{"formula": "cubic perovskite PbTiO3", "case": "at a pressure of 12 GPa", "expt.": "PbTiO3 (P4mm) at ambient pressure: volume 12.68 Å³/atom (298 K, diffraction)", "xc": "MS2", "volume [Å³ per atom]": 11.5}
{"formula": "ordered Sn0.3Ge0.3Si0.4", "sg": "Imm2, no. 44", "case": "-0.75% biaxial strain parallel to (001)", "xc": "GFN1-xTB (tight binding)", "strain energy E_s [meV atom⁻¹]": 0.880, "mean biaxial stress (tension positive) [GPa]": -0.658}
{"formula": "BaCu2O2", "sg": "I41/amd, no. 141", "case": "-3% biaxial strain parallel to (100)", "xc": "mBJ", "orientationally averaged effective hole mass (harmonic average) [m0]": 1.068}
{"formula": "CsCl-type TiAl", "xc": "DFT-PBEsol", "density of states N(E) averaged over approximately E_F ± 0.2 eV [states/eV per atom]": 1.165, "mean Fermi velocity ⟨v_F⟩ [10⁵ m/s]": 2.717, "E − E(P3m1) [meV atom⁻¹]": -166.5}
{"formula": "ScInAl2N4", "sg": "P3m1, no. 156", "case": "-0.75% biaxial strain parallel to (11-20)", "xc": "DFT-PBE", "lowest zone-center optical phonon frequency (negative if imaginary) [cm^-1]": 83.71, "ε_∞ (isotropic average)": 5.912, "long-wavelength refractive index n_∞ averaged over polarisation directions": 2.432}
{"formula": "In2O3", "sg": "Pbca, no. 61", "case": "[100], [001] shear strain component = +1.5%", "xc": "DFT-r2SCAN", "strain energy E_s [meV atom⁻¹]": 0.706, "shear stress σ_s [GPa]": 1.201}
{"formula": "rosiaite-type NiSb2O6", "expt.": "NiSb2O6 (tetragonal trirutile, P42/mnm): band gap 3.2 eV (powder, nanostructure, UV-vis absorption)", "xc": "DFT (LDA)", "theoretical bandgap [eV]": 0.21}
{"formula": "MnFePt", "sg": "Cm, no. 8", "xc": "PET-OMat-S (machine-learned potential)", "remark": "doubtful", "bulk modulus B [GPa]": 152}
{"formula": "GaBi", "sg": "R-3m, no. 166", "xc": "DFT-r2SCAN", "remark": "doubtful: it includes the strain energy of another functional's geometry", "formation energy per atom [eV per atom]": 0.30}
{"formula": "SnCdS2", "sg": "P4/mmm, no. 123", "case": "uniaxial [100] strain of +1%", "xc": "DFT-r2SCAN", "volume [Å³ per atom]": 22.3}
{"formula": "InAlPSb", "sg": "P3m1", "xc": "DFT-PBE", "lattice constant a [Å]": 4.254, "c-axis length [Å]": 7.136, "calculated density [g/cm^3]": 4.374, "nearest-neighbor distance averaged over all atoms [Å]": 2.585, "shortest bond length from Al to its first coordination sphere [Å]": 2.534, "maximum distance from Al to its first-shell neighbors [Å]": 2.688}
{"formula": "Li5AgO2S", "sg": "P4/mmm, no. 123", "xc": "DFT-PBEsol", "m_e* [m0]": 0.75}
{"formula": "LaHfNO2", "sg": "I212121, no. 24", "xc": "DFT-r2SCAN", "volume [Å³ per atom]": 13.9}
{"formula": "Pt2Ge", "sg": "P63/mmc, no. 194", "xc": "DFT-PBE", "density of states N(E) averaged over approximately E_F ± 0.2 eV [states/eV per atom]": 0.562}
{"formula": "In2GeSiO7", "sg": "Cm, no. 8", "xc": "MACE-MPA-0 (machine-learned potential)", "remark": "without LO-TO splitting", "top zone-centre optical mode [cm^-1]": 1009}
{"formula": "Ti2CN", "sg": "Cmmm, no. 65", "case": "[100], [010] shear strain component = +4.5%", "xc": "DFT (LDA)", "density of states N(E) averaged over approximately E_F ± 0.4 eV [states/eV per atom]": 0.311}